Simulation summary

Task: estimate the r2SCAN result for perovskite neodymium gallate.
Answer: formation energy -2.93 eV/atom

Q: What does PET-OMATPES (a learned potential that was trained on r2SCAN), at its own relaxed structure and not DFT's give for alpha-diniobium carbide [#62]?
A: The formation energy is -0.53 eV/atom.
In the lab, Nb2C (phase not stated) shows a formation enthalpy of -45.4 kcal/mol (298 K).

Task: estimate the PBE result for α-LiAlSi2O6.
Answer: stiffness matrix element C33 253 GPa, stiffness matrix element C44 93.3 GPa and stiffness matrix element C66 67.7 GPa

Q: What does rVV10 give for Heusler Rh2MnGe [Fm-3m]?
A: The mean atomic volume is 14.2 Å³ per atom.

Q: What does BLYP give for BiCu3S3 [P212121]?
A: The calculated min. direct gap is 0.86 eV.
Experimentally, BiCu3S3 (P212121) has a smallest direct gap of 1.18 eV (film, 80 K, optical absorption onset).

Q: What does r2SCANh give for α-uranium disilicide?
A: The spin moment at the U site is 2.33 Bohr magnetons.

Q: What does HSE06 give for ferroelectric lithium tantalate [#161] (with r2SCAN cell and atomic positions)?
A: The calculated band-gap energy is 5.43 eV.
As measured, it has an optical gap of 4.64 eV (single crystal, optical absorption).

Task: estimate the PBEsol result for AuTeI [#14].
Answer: a 7.240 Å, cell parameter along the b axis 7.707 Å, unit cell dimension c 7.302 Å and lattice angle β 105.77 degrees
In experiments on it, a = 7.313, b = 7.624, c = 7.255 Å (crystal structure determination, on the paper's own axes).

Task: estimate the B3LYP result for zincblende indium antimonide (structure relaxed with r2SCAN+rVV10).
Answer: calculated min. direct gap 0.44 eV
As measured, it has a band gap of 0.17 eV (sphalerite, 300 K, direct).

Task: estimate the LDA result for Cr23C6 [#225].
Answer: mean atomic volume 9.6 Å³ per atom
In the lab, Cr23C6 (Fm-3m) shows a volume of 10.41 Å³/atom (diffraction).

Q: What does BEEF-vdW give for W5Si3-type Cr5Si3?
A: The mean atomic volume is 11.8 Å³ per atom.
Experimentally, Cr5Si3 (I4/mcm) has a volume of 12.18 Å³/atom (diffraction).

Task: estimate the AM05 result for CoSn-type RhPb.
Answer: mean atomic volume 20.5 Å³ per atom
Experiment gives it a volume of 20.61 Å³/atom (diffraction).